DFT results

With r²SCAN, we obtain for VPd2Au (space group #63) (remark: not the ground state) a magnetic moment of 0.47 Bohr magnetons per atom.

With HSE, we obtain for MnSn2TaO8 (space group #71) a magnetic moment of 0.33 Bohr magnetons per atom.

With GGA-PBEsol, we obtain for MoCo5 (space group Cmmm) a magnetic moment of 0.66 Bohr magnetons per atom.

Calculations on Nb2Fe3Ni4 (space group #12) with GGA-PBEsol yield a magnetic moment of 0.66 Bohr magnetons per atom.

With DFT-LDA, we obtain for Ru3Co (space group #25) a magnetic moment of 0.00 Bohr magnetons per atom.

Calculations on CeRu2As2 (space group #139) with r²SCAN-L yield a magnetic moment of 0.16 Bohr magnetons per atom. As measured, it has a saturation moment per atom of 0.234 μB (powder, in a saturating field, along c, 2 K, high-field magnetisation along the easy axis).

Calculations on high-temperature V3O5 (under an applied pressure of 2.5 GPa) with r²SCAN yield a magnetic moment of 0.62 Bohr magnetons per atom.

With EV93, we obtain for MnAg3Se4 (space group I-42m) (spins alternating (001) planes) a magnetic moment of 0.00 Bohr magnetons per atom.

Calculations on Co9B2Ge4 (space group #121) (+1.5% [001] uniaxial strain) with r²SCAN yield a magnetic moment of 0.46 Bohr magnetons per atom.

Calculations on NbCo4Mo5 (space group #123) (at the lattice parameters of NbW4Mo5) with GAM yield a magnetic moment of 1.02 Bohr magnetons per atom.

Calculations on C10H2CuF12O4 (space group #2) (under an applied pressure of 1 GPa) with rVV10 yield a magnetic moment of 0.03 Bohr magnetons per atom.

Calculations on Fe2Sn (space group #164) with DFT-LDA yield a magnetic moment of 1.35 Bohr magnetons per atom.

With GGA-PBEsol, we obtain for MnRh2In (space group #123) (biaxially strained by -2% in the (001) plane) a magnetic moment of 1.07 Bohr magnetons per atom.

Calculations on MnCu2Sn (space group #139) with BLYP (remark: not the ground state) yield a magnetic moment of 0.00 Bohr magnetons per atom. When MnCu2Sn (L2_1, Fm-3m) is measured, the saturation moment per atom is 1.03 μB.

With AM05, we obtain for Mg4MnSTe4 (space group #82) a magnetic moment of 0.50 Bohr magnetons per atom.

With r²SCAN, we obtain for Sr2VSe4 (space group #139) a magnetic moment of 0.15 Bohr magnetons per atom.